Simulation summary

[r2SCAN meta-GGA] Co3Ir2 [C2/m]: maximum local magnetic moment = 2.09 Bohr magnetons, saturation magnetization = 1.31 T, magnitude of the spin polarization at the Fermi level = 49 %, energy gain of the FM state over the most stable alternative spin configuration = 27 meV per magnetic atom
[r2SCAN meta-GGA] monoclinic Sr4V4O11 [Pm]: maximum local magnetic moment = 1.09 Bohr magnetons, saturation magnetization = 0.00 T, energy gain of the FM state over the most stable alternative spin configuration = -6 meV per magnetic atom
[r2SCAN meta-GGA] monoclinic BaIrO3 (barium iridium trioxide) [C2/c]: maximum local magnetic moment = 0.64 Bohr magnetons, saturation magnetization = 0.17 T, magnitude of the spin polarization at the Fermi level = 76 %, energy gain of the FM state over the most stable alternative spin configuration = 7 meV per magnetic atom; vs observed: BaIrO3 (9-layer polytype, C2/m): saturation moment per atom 0.006 μB (5 K, magnetisation)
[r2SCAN+rVV10] LiCa4Ni [C2/c] (remark: the magnetic order is undecided): maximum local magnetic moment = 0.23 Bohr magnetons, saturation magnetization = 0.01 T, magnitude of the spin polarization at the Fermi level = 2 %, energy gain of the FM state over the most stable alternative spin configuration = 0.0 meV per magnetic atom
[r2SCAN meta-GGA] hexagonal GdCuPb [P6_3/mmc]: maximum local magnetic moment = 7.16 Bohr magnetons, saturation magnetization = 0.00 T, magnitude of the spin polarization at the Fermi level = 0.00 %, energy gain of the FM state over the most stable alternative spin configuration = -6 meV per magnetic atom
[r2SCAN meta-GGA] cubic Ni7Zn [Fm-3m]: maximum local magnetic moment = 0.81 Bohr magnetons, saturation magnetization = 0.58 T, magnitude of the spin polarization at the Fermi level = 65 %, energy gain of the FM state over the most stable alternative spin configuration = 46 meV per magnetic atom
[r2SCAN meta-GGA] ZrTi2 [P6/mmm]: maximum local magnetic moment = 0.78 Bohr magnetons, saturation magnetization = 0.00 T, magnitude of the spin polarization at the Fermi level = 0.00 %, energy gain of the FM state over the most stable alternative spin configuration = -17 meV per magnetic atom
[r2SCAN+U] monoclinic Y7Cu16MnO32 [C2] (remark: the magnetic order is undecided): maximum local magnetic moment = 3.53 Bohr magnetons, saturation magnetization = 0.00 T, energy gain of the FM state over the most stable alternative spin configuration = -14 meV per magnetic atom
[r2SCAN meta-GGA] rhombohedral Ba4CoRe2O12 [R-3m] (remark: the magnetic order is undecided): maximum local magnetic moment = 2.63 Bohr magnetons, saturation magnetization = 0.13 T, energy gain of the FM state over the most stable alternative spin configuration = 0.0 meV per magnetic atom; vs observed: saturation moment per atom 0.08421 μB (powder, 1.8 K, SQUID saturation magnetization)
[r2SCAN meta-GGA] orthorhombic Ti5Hg3 [Cmmm]: maximum local magnetic moment = 1.08 Bohr magnetons, saturation magnetization = 0.54 T, magnitude of the spin polarization at the Fermi level = 14 %, energy gain of the FM state over the most stable alternative spin configuration = 12 meV per magnetic atom
[r2SCAN+U] triclinic CaMg4Fe3P16O48 [P-1] (remark: the magnetic order is undecided): maximum local magnetic moment = 3.49 Bohr magnetons, saturation magnetization = 0.05 T, energy gain of the FM state over the most stable alternative spin configuration = -1 meV per magnetic atom
[r2SCAN meta-GGA] monoclinic BaGd2Si3O10 [P2_1/m]: maximum local magnetic moment = 6.84 Bohr magnetons, saturation magnetization = 0.00 T, energy gain of the FM state over the most stable alternative spin configuration = -1 meV per magnetic atom